Relaxed structures from a DFT study of Ni on Hf's site in HfSiO4 (I41/amd)

They can include metastable forms and reference structures, such as a clean host or a free molecule. Learned potentials proposed many of the starting structures, and made any amorphous part.

A periodic cell (Hf41NiO168Si42, charge +2), relaxed in r2SCAN with forces of up to 0.12 eV/Å left:
252
Lattice="-13.1625 0 5.9708 -6.5812 -13.1625 0 3.2906 3.2906 14.927" pbc="T T T"
Si -3.299 -4.96 0.754
O -6.588 -12.609 1.155
O -6.611 -10.133 1.172
Ni -6.743 -8.21 1.214
O -9.878 -12.73 1.832
O -3.289 -3.731 1.822
O -3.333 -6.168 1.857
Si -6.596 -11.401 2.247
Si -6.604 -5.021 2.249
Hf -3.289 -1.645 2.23
O -5.398 -8.201 2.558
O -5.369 -1.664 2.645
O -1.212 -1.616 2.636
O -7.781 -8.239 2.725
O -11.956 -11.497 3.326
O -7.805 -11.454 3.329
O -5.375 -11.462 3.321
O -7.804 -4.966 3.336
O -5.374 -4.983 3.31
Hf -9.878 -11.522 3.734
Hf -9.876 -4.927 3.735
Hf -3.296 -4.912 3.731
Si -6.582 -1.653 3.731
Si -6.514 -8.221 3.791
O -9.855 -9.434 4.14
O -9.849 -7.015 4.139
O -9.873 -2.861 4.146
O -3.291 -2.853 4.133
O -3.295 -0.425 4.138
O -3.289 -7.018 4.178
O -13.219 -9.425 4.838
O -6.512 -9.442 4.823
O -13.223 -7.03 4.831
O -6.527 -6.999 4.82
O -6.577 -2.864 4.814
O -6.59 -0.43 4.803
O 0.004 -0.419 4.802
Hf -13.18 -11.527 5.223
Hf -6.582 -11.529 5.232
Si -9.839 -8.224 5.225
Hf -13.172 -4.925 5.224
Hf -6.581 -4.914 5.238
Si -9.87 -1.64 5.223
Si -3.291 -1.639 5.22
O -17.693 -11.481 5.64
O -15.259 -11.473 5.64
O -11.098 -11.497 5.638
O -8.66 -11.514 5.637
O -11.094 -4.952 5.638
O -8.656 -4.937 5.64
O -4.5 -4.93 5.625
O -2.065 -4.937 5.621
O -11.074 -8.221 6.291
O -8.629 -8.226 6.303
O -4.499 -8.224 6.332
O -11.089 -1.635 6.301
O -8.654 -1.64 6.305
O -4.507 -1.639 6.298
O -2.07 -1.642 6.292
O -15.797 -8.217 6.362
Si -16.477 -11.482 6.722
Si -9.877 -11.509 6.717
Hf -13.071 -8.223 6.689
Si -9.874 -4.938 6.717
Si -3.28 -4.939 6.701
Hf -13.16 -1.621 6.72
Hf -6.577 -1.64 6.724
Hf -6.559 -8.222 6.762
O -13.179 -10.278 7.131
O -6.585 -10.298 7.133
O -13.173 -6.16 7.126
O -6.573 -6.146 7.134
O -13.168 -3.712 7.121
O -6.576 -3.715 7.133
O -6.588 0.445 7.12
O 0.006 0.434 7.12
O -16.511 -10.27 7.823
O -9.868 -10.289 7.794
O -9.867 -6.158 7.795
O -3.282 -6.154 7.787
O -9.874 -3.719 7.793
O -3.284 -3.72 7.778
O -3.297 0.437 7.797
O -9.879 0.452 7.793
Si -13.168 -11.506 8.207
Hf -9.833 -8.225 8.229
Hf -3.272 -8.239 8.229
Si -13.164 -4.93 8.201
Si -6.575 -4.93 8.217
Hf -9.865 -1.64 8.199
Hf -3.283 -1.64 8.196
Si 0.001 1.643 8.21
Hf -16.353 -8.222 8.356
O -14.337 -8.225 8.575
O -11.921 -8.227 8.597
O -7.777 -8.21 8.633
O -5.359 -8.23 8.633
O -5.36 -1.651 8.62
O -11.947 -1.614 8.604
O -7.79 -1.635 8.625
O -1.207 -1.623 8.6
O -14.389 -11.506 9.281
O -11.949 -11.509 9.284
O -14.385 -4.945 9.275
O -11.944 -4.936 9.278
O -7.79 -4.933 9.294
O -5.357 -4.935 9.296
O -1.217 1.638 9.287
O 1.219 1.643 9.286
Hf -3.278 -4.935 9.647
Hf -16.464 -11.54 9.704
Si -13.123 -8.229 9.691
Si -6.566 -8.22 9.723
Hf -9.862 -4.934 9.697
Si -13.159 -1.631 9.689
Si -6.572 -1.648 9.704
Si 0.009 -1.631 9.678
Hf -3.29 1.641 9.702
O -16.451 -9.434 10.149
O -9.855 -9.443 10.114
O -9.854 -7.013 10.115
O -3.32 -7.024 10.128
O -9.865 -2.863 10.104
O -3.246 -2.864 10.085
O -9.869 -0.435 10.107
O -3.31 -0.433 10.121
O -13.157 -9.444 10.762
O -6.602 -9.448 10.78
O -13.154 -7.011 10.754
O -6.557 -7.005 10.8
O -13.158 -2.855 10.756
O -6.579 -2.862 10.79
O -6.552 -0.434 10.788
O 0.01 -0.425 10.774
Si -3.297 -8.274 11.179
Si -16.44 -8.227 11.246
Si -9.854 -8.228 11.198
Hf -13.147 -4.932 11.174
Hf -6.566 -4.931 11.206
Si -9.863 -1.653 11.189
Si -3.273 -1.665 11.18
Hf -6.577 1.64 11.191
Hf 0.004 1.653 11.19
O -2.059 -5.019 11.484
O -17.665 -11.531 11.601
O -15.232 -11.53 11.599
O -11.064 -4.938 11.597
O -8.626 -4.936 11.613
O -4.485 -4.805 11.609
O -4.503 1.642 11.611
O -2.07 1.633 11.61
O 2.076 1.639 11.604
O -4.525 -8.369 12.236
O -15.215 -8.228 12.291
O -11.075 -8.233 12.27
O -8.643 -8.226 12.281
O -8.645 -1.653 12.27
O -4.462 -1.74 12.304
O -11.078 -1.65 12.267
O -2.064 -1.622 12.269
Si -3.245 -5.125 12.572
Hf -13.142 -8.231 12.685
Hf -6.568 -8.236 12.696
Si -9.849 -4.94 12.68
Hf -6.579 -1.657 12.69
Hf -13.155 -1.642 12.674
Hf 0.013 -1.618 12.658
Si -9.866 1.635 12.681
Si -3.285 1.649 12.686
O -13.155 -10.31 13.093
O -6.593 -10.308 13.101
O -13.132 -6.156 13.065
O -6.49 -6.154 13.118
O -13.135 -3.716 13.066
O -6.514 -3.725 13.129
O -6.561 0.416 13.098
O 0.002 0.423 13.106
O -3.384 -6.358 13.514
O -2.824 -3.867 13.699
O -16.447 -10.307 13.751
O -9.863 -10.313 13.78
O -9.842 -6.152 13.767
O -9.841 -3.729 13.769
O -9.861 0.421 13.764
O -3.287 0.421 13.772
Hf -3.309 -8.25 14.138
Si -13.131 -4.937 14.134
Hf -9.859 -8.232 14.177
Si -6.455 -4.946 14.204
Hf -9.862 -1.649 14.174
Hf -3.276 -1.59 14.163
Si -6.571 1.636 14.175
Si -0.002 1.644 14.182
O -14.362 -8.224 14.593
O -11.931 -8.236 14.581
O -7.796 -8.225 14.599
O -5.368 -8.24 14.592
O -7.78 -1.654 14.587
O -5.343 -1.66 14.592
O -1.232 -1.678 14.604
O -11.934 -1.636 14.575
O -1.978 -4.556 14.691
O -14.352 -4.936 15.202
O -11.921 -4.941 15.226
O -7.702 -4.95 15.273
O -5.253 -4.915 15.339
O -7.787 1.634 15.256
O -5.352 1.628 15.255
O -1.221 1.629 15.262
O 1.215 1.654 15.261
Hf -9.854 -4.945 15.645
Si -13.142 -8.238 15.667
Si -6.579 -8.225 15.676
Si -6.567 -1.656 15.672
Hf -9.867 1.63 15.662
Hf -3.291 1.646 15.691
O -16.435 -9.464 16.044
O -9.873 -9.45 16.097
O -9.867 -7.011 16.082
O -3.401 -2.975 16.086
O -9.86 -2.882 16.084
O -3.288 -0.528 16.071
O -9.86 -0.446 16.082
O -13.136 -9.455 16.744
O -13.135 -7.02 16.743
O -13.156 -2.857 16.709
O -6.577 -7.006 16.756
O -6.58 -2.871 16.757
O -6.571 -0.44 16.754
Hf -13.16 -4.938 17.076
Si -9.879 -8.223 17.169
Hf -6.639 -4.937 17.177
Si -9.865 -1.662 17.16
Hf -6.584 1.64 17.159
O -11.118 -4.952 17.568
O -8.68 -4.94 17.59
O -8.653 1.636 17.577
O -4.502 1.618 17.57
O -15.229 -8.322 18.208
O -11.085 -1.657 18.239
O -11.097 -8.213 18.251
O -8.659 -1.669 18.252
Hf -13.182 -8.235 18.652
Si -9.92 -4.94 18.654
Si -9.871 1.633 18.655
O -13.352 -6.141 19.042
O -13.242 -3.691 18.978
O -6.575 2.866 19.07
O -9.878 0.419 19.738
O -9.867 2.835 19.757
Si -13.461 -4.878 20.02
O -11.96 -1.678 20.563

A periodic cell (Hf41NiO168Si42, charge -4), relaxed in r2SCAN:
252
Lattice="-13.1625 0 5.9708 -6.5812 -13.1625 0 3.2906 3.2906 14.927" pbc="T T T"
O -4.373 -7.858 0.544
Si -3.277 -4.929 0.763
O -6.551 -10.397 1.103
O -6.592 -12.82 1.231
O -9.866 -12.741 1.821
O -3.299 -3.689 1.822
O -3.191 -6.083 1.905
Si -6.575 -11.528 2.227
Si -6.581 -4.909 2.237
Hf -3.292 -1.636 2.244
O -1.221 -1.676 2.667
O -5.352 -1.593 2.673
O -7.91 -8.23 2.888
O -5.207 -8.249 2.938
O -11.947 -11.536 3.312
O -7.791 -11.513 3.329
O -7.792 -4.922 3.347
O -5.364 -4.931 3.343
Hf -9.866 -11.491 3.725
Si -6.572 -8.228 3.731
Hf -9.868 -4.957 3.733
Hf -3.288 -4.932 3.748
Si -6.578 -1.63 3.735
O -9.875 -2.869 4.148
O -9.935 -9.474 4.191
O -9.933 -6.977 4.193
O -3.205 -6.978 4.21
O -3.292 -2.852 4.154
O -3.277 -0.418 4.153
O -13.119 -9.451 4.778
O -13.137 -7.009 4.795
O -6.577 -2.85 4.812
O -6.58 -0.423 4.828
O -0.005 -0.431 4.813
O -6.592 -9.444 4.865
O -6.584 -7.009 4.859
Hf -13.159 -11.506 5.216
Hf -6.585 -11.492 5.217
Si -9.903 -8.226 5.22
Hf -6.58 -4.955 5.22
Hf -13.166 -4.945 5.22
Si -9.871 -1.649 5.221
Si -3.287 -1.634 5.229
O -17.626 -11.616 5.614
O -11.094 -11.539 5.644
O -8.653 -11.521 5.646
O -15.211 -11.516 5.651
O -11.098 -4.913 5.652
O -8.656 -4.925 5.652
O -4.503 -4.925 5.657
O -2.063 -4.904 5.663
O -15.218 -8.298 6.212
O -11.108 -8.226 6.324
O -8.681 -8.226 6.307
O -4.497 -8.228 6.314
O -11.081 -1.656 6.309
O -8.654 -1.644 6.301
O -4.503 -1.637 6.308
O -2.07 -1.642 6.308
Si -16.44 -11.519 6.717
Si -9.875 -11.519 6.714
Hf -13.227 -8.232 6.689
Hf -6.593 -8.224 6.696
Si -9.876 -4.929 6.721
Si -3.288 -4.926 6.735
Hf -13.165 -1.646 6.713
Hf -6.579 -1.645 6.712
O -13.151 -10.304 7.123
O -6.586 -10.302 7.148
O -13.172 -6.155 7.134
O -6.587 -6.15 7.143
O -13.163 -3.724 7.132
O -6.584 -3.712 7.13
O -6.58 0.425 7.141
O 0.003 0.428 7.134
O -16.469 -10.305 7.799
O -9.876 -10.306 7.797
O -3.289 -6.151 7.801
O -9.875 -6.145 7.8
O -9.867 -3.714 7.804
O -3.293 -3.706 7.807
O -9.856 0.426 7.802
O -3.291 0.428 7.791
Si -13.163 -11.513 8.207
Hf -16.504 -8.188 8.237
Hf -9.89 -8.224 8.191
Hf -3.296 -8.221 8.216
Si -13.16 -4.937 8.212
Si -6.585 -4.929 8.21
Hf -9.874 -1.64 8.211
Hf -3.287 -1.645 8.229
Si 0 1.642 8.214
O -14.371 -8.226 8.603
O -11.94 -8.23 8.641
O -7.811 -8.222 8.614
O -5.372 -8.241 8.621
O -11.938 -1.67 8.638
O -7.801 -1.652 8.613
O -5.368 -1.634 8.623
O -1.208 -1.641 8.619
O -18.529 -11.528 9.307
O -14.378 -11.505 9.286
O -11.946 -11.511 9.288
O -14.357 -4.903 9.314
O -11.936 -4.94 9.283
O -7.799 -4.927 9.288
O -5.364 -4.926 9.275
O -1.22 1.633 9.289
O 1.218 1.646 9.291
Hf -16.46 -11.493 9.7
Si -13.172 -8.226 9.694
Si -6.595 -8.234 9.693
Hf -9.858 -4.937 9.708
Hf -3.29 -4.933 9.745
Si -13.162 -1.648 9.705
Si -6.589 -1.638 9.697
Si 0.007 -1.641 9.702
Hf -3.29 1.644 9.702
O -9.868 -9.447 10.115
O -9.87 -7.009 10.114
O -3.305 -7.033 10.107
O -9.866 -2.856 10.12
O -3.286 -2.833 10.122
O -9.867 -0.423 10.113
O -3.275 -0.416 10.085
O -16.362 -9.472 10.179
O -6.622 -9.458 10.761
O -13.175 -9.44 10.782
O -13.173 -7.009 10.779
O -6.582 -7.015 10.767
O -13.152 -2.859 10.793
O -6.587 -2.853 10.77
O -6.629 -0.409 10.755
O 0.025 -0.418 10.769
Si -16.437 -8.227 11.21
Si -9.869 -8.228 11.188
Si -3.297 -8.245 11.197
Hf -13.161 -4.933 11.195
Hf -6.529 -4.934 11.206
Si -9.866 -1.636 11.195
Si -3.295 -1.612 11.209
Hf -6.588 1.646 11.195
Hf -0.004 1.641 11.203
O -2.069 -4.962 11.548
O -4.481 -4.926 11.55
O -17.671 -11.523 11.615
O -15.234 -11.537 11.617
O -11.089 -4.934 11.592
O -8.658 -4.934 11.606
O -4.511 1.637 11.609
O -2.083 1.629 11.609
O 2.076 1.655 11.61
O -4.549 -8.355 12.211
O -2.045 -1.551 12.233
O -4.567 -1.487 12.19
O -15.23 -8.224 12.308
O -11.094 -8.23 12.257
O -8.657 -8.224 12.27
O -11.089 -1.63 12.266
O -8.656 -1.637 12.277
Hf -13.165 -8.224 12.685
Hf -6.565 -8.221 12.68
Si -9.876 -4.935 12.682
Si -3.244 -4.904 12.727
Hf -0.026 -1.672 12.698
Hf -13.159 -1.64 12.687
Hf -6.559 -1.645 12.684
Si -9.872 1.641 12.688
Si -3.296 1.624 12.699
O -13.164 -10.296 13.101
O -6.604 -10.31 13.091
O -13.152 -6.149 13.096
O -6.584 -6.149 13.072
O -13.147 -3.715 13.1
O -6.58 -3.717 13.074
O -6.603 0.442 13.092
O 0.014 0.429 13.1
O -3.439 -3.478 13.426
O -3.569 -6.317 13.498
O -9.877 -10.29 13.744
O -9.916 -6.163 13.742
O -9.916 -3.705 13.741
O -16.453 -10.305 13.764
O -9.878 0.428 13.771
O -3.292 0.437 13.801
Hf -9.869 -8.222 14.171
Hf -3.289 -8.185 14.216
Si -13.157 -4.933 14.181
Si -6.597 -4.933 14.18
Hf -9.868 -1.651 14.179
Si -6.586 1.649 14.18
Si -0.002 1.644 14.179
Hf -3.299 -1.726 14.258
O -5.39 -8.274 14.573
O -14.375 -8.231 14.591
O -11.946 -8.238 14.579
O -7.809 -8.22 14.595
O -11.944 -1.638 14.586
O -7.816 -1.644 14.604
O -5.4 -1.592 14.571
O -1.188 -1.63 14.596
Ni -2.322 -5.624 14.692
O -7.908 -4.932 15.144
O -14.381 -4.934 15.238
O -11.947 -4.935 15.259
O -5.475 -4.93 15.303
O -7.804 1.646 15.256
O 1.216 1.642 15.256
O -5.373 1.659 15.259
O -1.214 1.664 15.261
Si -13.158 -8.234 15.664
Si -6.583 -8.231 15.669
Hf -9.865 -4.932 15.68
Si -6.588 -1.633 15.674
Hf -9.872 1.649 15.675
Hf -3.289 1.648 15.666
O -3.308 -2.734 16.036
O -16.428 -9.454 16.067
O -9.873 -9.436 16.072
O -9.885 -7.013 16.081
O -9.884 -2.845 16.077
O -9.88 -0.42 16.093
O -3.288 -0.308 16.195
O -13.156 -9.449 16.742
O -13.152 -7.016 16.727
O -13.156 -2.859 16.741
O -6.582 -0.41 16.749
O -6.6 -7.033 16.763
O -6.599 -2.829 16.769
Hf -6.445 -4.932 17.095
Si -9.871 -8.229 17.16
Hf -13.157 -4.943 17.18
Si -9.88 -1.64 17.169
Hf -6.575 1.647 17.173
O -8.627 -4.928 17.542
O -11.062 -4.917 17.568
O -8.655 1.647 17.582
O -4.512 1.69 17.596
O -15.226 -8.247 18.222
O -11.083 -8.247 18.24
O -11.096 -1.649 18.247
O -8.663 -1.632 18.246
Si -9.831 -4.933 18.632
Hf -13.166 -8.217 18.654
Si -9.871 1.653 18.666
O -13.05 -6.173 19.011
O -13.183 -3.737 19.043
O -6.568 2.848 19.062
O -9.875 0.419 19.728
O -9.859 2.849 19.759
Si -13.291 -4.968 20.152
O -11.933 -1.651 20.576

A periodic cell (Hf41NiO168Si42, charge -1, atomic moments summing to 2.9 μB), relaxed in r2SCAN:
252
Lattice="-13.1625 0 5.9708 -6.5812 -13.1625 0 3.2906 3.2906 14.927" pbc="T T T"
O -4.54 -8.228 0.388
Si -3.287 -4.933 0.744
O -6.581 -10.316 1.143
O -6.58 -12.733 1.174
O -9.872 -12.739 1.828
O -3.279 -6.143 1.83
O -3.289 -3.718 1.827
Si -6.581 -11.504 2.243
Si -6.58 -5.007 2.212
Hf -3.291 -1.648 2.241
O -7.811 -8.255 2.699
O -5.357 -8.255 2.698
O -5.362 -1.649 2.654
O -1.216 -1.646 2.655
O -11.95 -11.526 3.321
O -7.796 -11.516 3.329
O -7.792 -4.974 3.315
O -5.369 -4.974 3.316
Hf -9.871 -11.516 3.731
Si -6.584 -8.241 3.749
Hf -9.864 -4.942 3.726
Hf -3.297 -4.942 3.727
Si -6.581 -1.652 3.729
O -9.873 -7.011 4.146
O -3.296 -7.01 4.147
O -9.869 -2.864 4.146
O -3.291 -2.865 4.146
O -3.289 -0.431 4.148
O -9.877 -9.449 4.15
O -6.585 -9.451 4.836
O -13.166 -9.443 4.809
O -13.164 -7.011 4.809
O -6.584 -7.023 4.827
O -6.581 -2.869 4.807
O -6.582 -0.436 4.811
O 0.001 -0.434 4.816
Hf -13.164 -11.52 5.221
Hf -6.582 -11.522 5.23
Si -9.88 -8.229 5.223
Hf -13.163 -4.93 5.222
Hf -6.579 -4.945 5.211
Si -9.871 -1.646 5.223
Si -3.289 -1.648 5.226
O -17.662 -11.527 5.636
O -15.234 -11.52 5.639
O -11.091 -11.517 5.637
O -8.656 -11.519 5.641
O -11.087 -4.937 5.637
O -8.653 -4.936 5.636
O -4.506 -4.933 5.638
O -2.072 -4.935 5.639
O -15.269 -8.224 6.293
O -11.098 -8.227 6.304
O -8.665 -8.229 6.308
O -4.509 -8.229 6.308
O -11.085 -1.646 6.306
O -8.654 -1.647 6.303
O -4.506 -1.648 6.304
O -2.072 -1.649 6.305
Si -16.451 -11.521 6.719
Si -9.874 -11.517 6.716
Hf -13.185 -8.225 6.71
Hf -6.586 -8.229 6.726
Si -9.87 -4.937 6.715
Si -3.289 -4.934 6.718
Hf -6.58 -1.651 6.716
Hf -13.162 -1.63 6.715
O -13.166 -10.301 7.127
O -6.584 -10.305 7.14
O -13.163 -6.151 7.129
O -6.583 -6.154 7.132
O -13.158 -3.715 7.13
O -6.582 -3.721 7.127
O -6.581 0.427 7.13
O 0.002 0.424 7.136
O -16.445 -10.312 7.805
O -9.875 -10.302 7.797
O -9.872 -6.153 7.796
O -3.29 -6.152 7.794
O -9.87 -3.721 7.796
O -3.288 -3.718 7.799
O -9.871 0.423 7.798
O -3.292 0.428 7.791
Si -13.165 -11.517 8.208
Hf -16.482 -8.225 8.187
Hf -9.881 -8.227 8.209
Hf -3.293 -8.224 8.213
Si -13.161 -4.933 8.208
Si -6.581 -4.936 8.208
Hf -9.871 -1.647 8.211
Hf -3.289 -1.647 8.215
Si 0 1.641 8.216
O -14.388 -8.228 8.611
O -11.954 -8.227 8.621
O -7.804 -8.229 8.627
O -5.37 -8.228 8.626
O -7.798 -1.652 8.62
O -11.943 -1.646 8.626
O -5.367 -1.647 8.622
O -1.211 -1.648 8.622
O -18.529 -11.516 9.301
O -14.38 -11.518 9.29
O -11.947 -11.515 9.287
O -14.375 -4.934 9.291
O -11.943 -4.937 9.289
O -7.797 -4.936 9.288
O -5.364 -4.934 9.285
O -1.217 1.643 9.292
O 1.218 1.646 9.293
Hf -16.456 -11.514 9.704
Si -13.175 -8.228 9.695
Si -6.587 -8.227 9.707
Hf -9.865 -4.937 9.704
Hf -3.287 -4.939 9.715
Si -13.161 -1.647 9.703
Si -6.583 -1.647 9.703
Si 0.006 -1.647 9.704
Hf -3.292 1.642 9.703
O -16.457 -9.448 10.121
O -9.876 -9.443 10.116
O -9.875 -7.01 10.116
O -3.292 -7.02 10.099
O -9.869 -2.863 10.117
O -3.288 -2.857 10.128
O -9.869 -0.43 10.118
O -3.291 -0.426 10.09
O -13.17 -9.443 10.778
O -6.582 -9.444 10.785
O -13.169 -7.012 10.777
O -6.591 -7.01 10.784
O -13.159 -2.865 10.782
O -6.58 -2.863 10.782
O -6.6 -0.424 10.772
O 0.021 -0.423 10.773
Si -16.458 -8.228 11.194
Si -9.873 -8.227 11.196
Si -3.292 -8.219 11.2
Hf -13.161 -4.939 11.194
Hf -6.562 -4.937 11.203
Si -9.866 -1.647 11.197
Si -3.289 -1.625 11.198
Hf -6.582 1.642 11.195
Hf 0 1.644 11.201
O -17.671 -11.521 11.616
O -15.239 -11.514 11.61
O -4.5 -4.978 11.587
O -2.076 -4.979 11.586
O -11.081 -4.939 11.61
O -8.646 -4.938 11.611
O -4.508 1.64 11.608
O -2.077 1.641 11.61
O 2.077 1.657 11.612
O -4.527 -1.566 12.242
O -2.052 -1.564 12.241
O -15.24 -8.226 12.274
O -11.092 -8.227 12.273
O -8.656 -8.226 12.275
O -4.509 -8.206 12.277
O -11.085 -1.649 12.274
O -8.651 -1.649 12.277
Hf -13.166 -8.227 12.685
Hf -6.577 -8.219 12.694
Si -9.862 -4.94 12.69
Si -3.287 -4.902 12.693
Hf -13.16 -1.65 12.69
Hf -6.564 -1.645 12.69
Hf -0.013 -1.645 12.689
Si -9.872 1.645 12.692
Si -3.292 1.634 12.694
O -13.163 -10.298 13.101
O -6.584 -10.297 13.102
O -13.156 -6.154 13.099
O -6.554 -6.15 13.109
O -13.154 -3.723 13.099
O -6.541 -3.723 13.104
O -6.594 0.435 13.096
O 0.013 0.436 13.097
O -3.287 -3.568 13.542
O -16.453 -10.301 13.773
O -9.874 -10.301 13.763
O -9.864 -6.157 13.769
O -3.29 -6.111 13.78
O -9.864 -3.723 13.769
O -9.871 0.428 13.77
O -3.292 0.432 13.786
Hf -9.872 -8.236 14.183
Hf -3.291 -8.168 14.204
Si -13.152 -4.938 14.182
Si -6.512 -4.935 14.199
Hf -3.289 -1.693 14.192
Hf -9.866 -1.648 14.181
Si -6.584 1.647 14.181
Si 0.002 1.648 14.181
O -14.378 -8.226 14.592
O -11.947 -8.229 14.593
O -7.801 -8.228 14.596
O -5.372 -8.236 14.594
O -11.942 -1.652 14.591
O -7.803 -1.645 14.597
O -5.377 -1.628 14.583
O -1.2 -1.628 14.583
O -14.372 -4.936 15.254
O -11.935 -4.939 15.259
O -7.766 -4.934 15.252
O -5.332 -4.937 15.317
O -7.801 1.648 15.261
O -5.37 1.646 15.262
O -1.213 1.645 15.262
O 1.217 1.648 15.262
Si -13.163 -8.227 15.674
Si -6.584 -8.23 15.676
Hf -9.855 -4.94 15.672
Si -6.582 -1.642 15.672
Hf -9.872 1.647 15.681
Hf -3.291 1.612 15.671
Ni -3.292 -5.043 15.837
O -3.289 -2.901 16.033
O -9.875 -9.454 16.086
O -16.453 -9.443 16.096
O -9.871 -7.018 16.087
O -9.869 -2.863 16.087
O -9.873 -0.429 16.09
O -3.289 -0.447 16.111
O -13.168 -9.443 16.753
O -13.155 -7.011 16.753
O -6.593 -7.021 16.762
O -13.16 -2.863 16.753
O -6.592 -2.852 16.758
O -6.582 -0.425 16.753
Hf -6.558 -4.935 17.144
Si -9.874 -8.237 17.164
Hf -13.173 -4.938 17.173
Si -9.873 -1.646 17.169
Hf -6.581 1.645 17.167
O -11.09 -4.937 17.579
O -8.655 -4.94 17.571
O -4.509 1.642 17.579
O -8.655 1.652 17.583
O -15.237 -8.206 18.247
O -11.091 -8.23 18.246
O -11.089 -1.647 18.248
O -8.656 -1.643 18.249
Hf -13.17 -8.221 18.663
Si -9.871 -4.937 18.653
Si -9.871 1.665 18.667
O -13.188 -6.151 19.078
O -13.201 -3.723 19.073
O -6.58 2.861 19.071
O -9.871 0.44 19.739
O -9.87 2.88 19.746
Si -13.233 -4.935 20.167
O -11.937 -1.644 20.567
